DFT results

At the r²SCAN+rVV10 level, rhombohedral LaFeO3 in R-3c shows an average volume per atom of 12.1 Å³ per atom. Experiment gives LaFeO3 (Pnma) a volume of 12.10 Å³/atom (50 K, diffraction).
According to LDA, A15 PdV$_3$ has an average volume per atom of 13.0 Å³ per atom. In experiments on it, the volume is 13.96 Å³/atom (diffraction).
At the rMS-RPBEl level, cubic SnFeRuZr in F-43m shows an average volume per atom of 15.9 Å³ per atom.
According to HSE06, orthorhombic Mg$_2$CaS$_3$ in Immm has an average volume per atom of 19.4 Å³ per atom.